First-principles data

compound; symmetry; case; theory; remark; result; experiment
As2 Ba1 Ti1; P6₃/mmc, hexagonal; -; SevenNet-l3i5 (machine-learned potential); -; "Hill shear modulus 23.73 GPa; Young's modulus (Voigt–Reuss–Hill average) 63.11 GPa; c11 87.45 GPa; c12 48.20 GPa; c13 49.81 GPa; c33 85.55 GPa"; -
Hg2 Pb3 S4 Se1; R3m, rhombohedral; -; DFT-PBEsol; -; atomic volume 24 Å3/atom; -
Ag3 Nb1; Pm-3m, cubic; -; WC; -; calculated bandgap energy 0.0 eV; -
Co6 Fe5 Ga1; Cmmm, orthorhombic; +1.5% shear strain between [001] and [010]; WC; -; "near-Fermi-level density of states (DOS, window half-width ≈ 0.4 eV) 0.778 states/eV per atom; spin polarization ratio near the Fermi energy -57.37 %; highest spin moment of any atom 2.740 Bohr magnetons"; -
As6 B3 Ga2 In1; P3m1, trigonal; -; DFT-PBEsol; -; atomic volume 19 Å3/atom; -
Cd4 Hg1 Te6 Zn1; P3m1, trigonal; -; B3LYP; -; calculated direct band gap 1.382 eV; -
BaMoSbO6; P-31c; -; DFT (LDA); -; near-Fermi-level density of states (DOS, window half-width ≈ 0.4 eV) 0.269 states/eV per atom; -
Bi4 Pt4 Ti3; I-42m, tetragonal; -2% biaxial strain in the (100) plane; DFT-PBEsol; -; atomic volume 22 Å3/atom; -
Bi2 Cs2 Lu2 S1; I4/mmm, tetragonal; +1.6% uniaxial strain along [100]; PET-OMat-S (machine-learned potential); -; "strain energy per atom 2.242 meV per atom; uniaxial normal stress (compression negative) 1.133 GPa"; -
Zr4N3; R-3m; -; PET-MAD-S 1.6 (machine-learned potential); without LO-TO splitting; highest phonon wavenumber at q = 0 (without LO–TO splitting) 473 cm⁻¹; -
cinnabar CdTe; P3121; +3% shear strain between [11-20] and [1-100]; Stillinger-Weber (force field); -; "strain energy per atom 0.722 meV per atom; shear stress 0.233 GPa"; -
Cu1 F6 Rb1; R-3, rhombohedral; -; evGW0@r2SCAN; -; calculated bandgap energy 4.9 eV; -
Fe1 In1 Y1; C2/m, monoclinic; -; DFT (LDA); -; "near-Fermi-level density of states (DOS, window half-width ≈ 0.2 eV) 0.767 states/eV per atom; spin polarization ratio near the Fermi energy 24.18 %; highest spin moment of any atom 0.530 Bohr magnetons"; -
Ag3 Co1 Ti4; P4/mmm, tetragonal; -; DFT-r2SCAN; -; magnetization M 0.5 Bohr magnetons per atom; -
O12 W1 Y6; R-3, rhombohedral; at 12 GPa; DFT-r2SCAN; -; atomic volume 13 Å3/atom; O12 W1 Y6 (R-3) at ambient pressure: volume = 13.48 Å³/atom (diffraction)
Ag1 Cu4 In4 Ni3; P3m1, trigonal; -; DFT-PBEsol; -; "cell parameter a 4.290 angstrom; lattice constant c 11.02 angstrom; ρ 9.431 g cm⁻³; ⟨d_NN⟩ 2.586 angstrom"; -
Au1 Co2 Fe2 Ga2 Ni1; P-4m2, tetragonal; -; SevenNet-l3i5 (machine-learned potential); -; atomic volume 13 Å3/atom; -
ordered W₁.₅Mo₀.₅CuAl₅; P4/mmm, tetragonal; +1% biaxial strain in the (001) plane, other dimensions held; DFT-r2SCAN; doubtful: the average over energy may be far from the value at the Fermi level itself, and can even change the other way; near-Fermi-level density of states (DOS, window half-width ≈ 0.4 eV) 0.129 states/eV per atom; -
As1 K1 Li1 Tl1; R3m, rhombohedral; -; DFT-PBEsol; -; enthalpy of formation -0.4 eV/atom; -
Cu5 Ta3; P4/mmm, tetragonal; +1.6% biaxial strain in the (001) plane; TASK; -; calculated bandgap energy 0.0 eV; -
B4 Cr1 Mg1 Mn2; Pmmm, orthorhombic; -; DFT-r2SCAN; -; "cell parameter a 2.858 angstrom; b-axis lattice constant 2.893 angstrom; lattice constant c 8.661 angstrom; ρ 5.320 g cm⁻³; ⟨d_NN⟩ 1.969 angstrom"; -
As4 B1 Ga1 In2; I-42m, tetragonal; -; MS1; -; enthalpy of formation -0.1 eV/atom; -
PtZn7Ni; Fmm2; -; MACE-MPA-0 (machine-learned potential); -; bulk elastic modulus 97 GPa; -
ordered SnS₀.₂Se₀.₈; I4/m, tetragonal; on the lattice of Pb5SSe4; DFT (LDA); -; calculated bandgap energy 0.0 eV; -